Calculated properties

crystal  space group  system  method  result  experimental value
AlB2-type VB2  P6/mmm  -  WC  density of states within about 0.2 eV of the Fermi level 0.403 states/eV per atom; mean Fermi velocity 4.943 10⁵ m/s  -
ScP (scandium phosphide)  P-6m2, no. 187  -  AM05  formation energy -1.18 eV/atom  ScP (Fm-3m): formation enthalpy = -343 kJ/mol (298 K, Knudsen effusion at 1767-2209 K)
Al8N4AsP3  Cm, no. 8  uniaxial strain ∥ [010]: +2.25%, transverse dimensions constant  TPSSh  calculated smallest direct gap 0.706 eV  -
NbW2Mo3Co7  R3m, no. 160  biaxially strained by -1.2% in the (0001) plane  r2SCAN  density of states within about 0.4 eV of the Fermi level 1.073 states/eV per atom; spin polarisation near the Fermi level -23.00 %; largest spin moment on one atom 1.767 μB; energy relative to the unstrained cell 5.696 meV/atom; mean in-plane stress, positive in tension -5.744 GPa  -
Cd7Se3Te4  R3m, no. 160  -  SevenNet-0 (machine-learned potential)  volume 33.6 Å³/atom  -
CTe2  P42/mnm  at 1 GPa  HSE06+D3  change in volume -15.87 %  -
CoSn2  I4/mcm  -0.75% uniaxial strain along [001]  PBEsol  volume 17.6 Å³/atom  unstrained CoSn2 (I4/mcm): volume = 18.42 Å³/atom (diffraction)
CaCoNiSn2  I-4m2, no. 119  -  PBEsol  formation energy -0.30 eV/atom  -